* GaS in No. 166: LDA calculated band-gap energy 1.4 eV; vs observed: GaS (3-layer polytype, R-3m): band gap 2.55 eV (film, room-temperature photoluminescence)
* C$_{24}$H$_{12}$Cl$_4$N$_4$O$_2$S$_8$ in No. 2, under 6 GPa: HSE06+D3(BJ) DOS within ~0.4 eV of E$_F$ 0.053 states/eV per atom
* A15 Mo$_3$Si, +3% (001) biaxial strain, out-of-plane dimension fixed: rMS-RPBEl reflectance (589 nm) 60.33 %, 589 nm refractive index 4.454, optical extinction coefficient at a wavelength of 589 nm 3.893, 193 nm refractive index 1.625, optical extinction coefficient at a wavelength of 193 nm 2.811
* C4O6 in P21/c: HSE06+D3(BJ) (remark: doubtful) orientationally averaged effective hole mass (harmonic average) 4.681 m0
* Bi$_2$SbTe$_3$ in No. 164: vdW-DF3-opt1 cell volume per atom 33 Å3/atom
* Ni$_5$In$_2$Bi in No. 139: r²SCAN formation energy from the elements 0.1 eV/atom
* TaCu$_5$ in No. 12: r²SCAN ρ 10.87 g cm⁻³, mean nearest-neighbour (NN) spacing 2.533 Å, lattice constant a 8.791 Å, lattice constant b 2.656 Å, cell length c 7.120 Å, conventional unit cell angle β 113.6 °
* BaSn2Te3 in P-3m1, -1.2% uniaxial strain along [0001]: r²SCAN cell volume per atom 36 Å3/atom
* Ni3Ag5 in Cmmm, spins ferromagnetic: MS-PBEl (remark: doubtful) degree of spin polarisation around E$_F$ -42.94 %
* B2 NiMn in Pm-3m, -1% uniaxial strain along [001]: HSE DOS within ~0.2 eV of E$_F$ 0.133 states/eV per atom, degree of spin polarisation around E$_F$ 100 %, highest spin moment of any atom 4.070 μ_B, E$_{strain}$ 0.311 meV per atom, uniaxial stress (+ tensile, − compressive) -1.223 GPa
* Nb$_3$Mn$_5$Co$_3$Zn in No. 156, uniaxially strained by +0.75% along [0001]: PET-OMat-S (machine-learned potential) cell volume per atom 13 Å3/atom
* Pb2HgO2Cl2 in C2/m, -1.2% biaxial strain in the (010) plane: rev-vdW-DF2 energy at which optical absorption first reaches 10 per micrometre 3.103 eV, reflectance (589 nm) 20.34 %, 589 nm refractive index 2.643, optical extinction coefficient at a wavelength of 589 nm 0.003, 193 nm refractive index 2.258, optical extinction coefficient at a wavelength of 193 nm 1.652
* SrIn in P63/mmc: GGA-PBEsol (remark: doubtful) DOS within ~0.2 eV of E$_F$ 0.705 states/eV per atom
* bismuthinite (Bi$_2$S$_3$), +1.5% biaxial strain parallel to (100): r2SCAN+rVV10 calculated band-gap energy 1.6 eV; vs observed: unstrained Bi2S3 (Pnma): band gap 1.3 eV (298 K)
* Sn$_6$H$_{16}$O$_4$P$_2$ in No. 2, +1.5% biaxial strain parallel to (100): r2SCAN+D3(BJ) conduction-band effective mass 0.59 m0
* Tl2RuCl2Br4 in No. 12: SOGGA DOS within ~0.2 eV of E$_F$ 0.529 states/eV per atom, degree of spin polarisation around E$_F$ -86.60 %, highest spin moment of any atom 1.266 μ_B
* Sn6GeSi3 in R3m, +3% biaxial strain in the (0001) plane: MS0 (remark: doubtful: the k-mesh, or the interpolation on it, may be too coarse) DOS within ~0.2 eV of E$_F$ 0.067 states/eV per atom
* Ni$_3$AuAl$_2$ in No. 191, same cell size and shape as Ni$_3$AuIn$_2$: EV93 degree of spin polarisation around E$_F$ -8.63 %
* ordered Sn$_{0.5}$Si$_{0.5}$O$_2$ in No. 65: HSE calculated direct band gap 4.015 eV
* C$_8$H$_{10}$N$_2$O$_6$ in No. 1: rVV10 (remark: doubtful) conduction-band effective mass 4.94 m0
* LaFe$_2$Si$_2$N in No. 65: r2SCAN-L (remark: not the ground state) net magnetic moment μ 0.0 μB per atom
* In2GaAlN4 in Amm2, +0.5% uniaxial strain along [100]: AK13 calculated band-gap energy 1.5 eV
* K$_2$MnBr$_4$ in No. 139: r2SCAN+rVV10 (remark: not the ground state) net magnetic moment μ 0.7 μB per atom
* In$_5$AlP$_5$Sb in No. 156, uniaxially strained by +2% along [1-100]: vdW-DF2 E$_{strain}$ 2.391 meV per atom, uniaxial stress (+ tensile, − compressive) 1.325 GPa
* Ga5H9 in I4mm: r2SCAN+D3(BJ) energy at which optical absorption first reaches 10 per micrometre 3.261 eV, reflectance (589 nm) 14.62 %, 589 nm refractive index 2.238, optical extinction coefficient at a wavelength of 589 nm 0.000, 193 nm refractive index 1.626, optical extinction coefficient at a wavelength of 193 nm 1.249
* PtCo$_3$Al$_4$ in No. 123: r²SCAN cell volume per atom 12 Å3/atom
* C6H3F3 in C2/c, at 3 GPa: r2SCAN+D3(BJ) lattice constant a 7.596 Å, lattice constant b 10.53 Å, cell length c 6.302 Å, ρ 2.005 g cm⁻³, mean nearest-neighbour (NN) spacing 1.207 Å, shortest H nearest-neighbour distance 1.075 Å; vs observed: C6H3F3 (C2/c): a = 7.424, b = 11.59, c = 7.047 Å (single crystal, 233 K, single-crystal X-ray diffraction, on the paper's own axes)
* MgHgZn$_2$Te$_4$ in No. 38, -2% biaxial strain parallel to (010): GGA-PBEsol cell volume per atom 30 Å3/atom
* MnCu5P in P4/mmm: PBEsol+DMFT max. long-lived d moment (PM state) 3.638 μ_B, maximum equal-time d-shell moment 3.737 μ_B
* Ta$_2$VMo$_5$ in No. 139: GGA-PBEsol minimum optical phonon frequency ω$_{min}$ at the Γ point (imaginary modes negative) 134.3 cm⁻¹
* C$_5$H$_6$N$_2$O$_5$ in No. 2: MGGAC orientationally averaged effective hole mass (harmonic average) 2.249 m0
* LaGeTe$_3$ in No. 162: rev-vdW-DF2 formation energy from the elements -0.7 eV/atom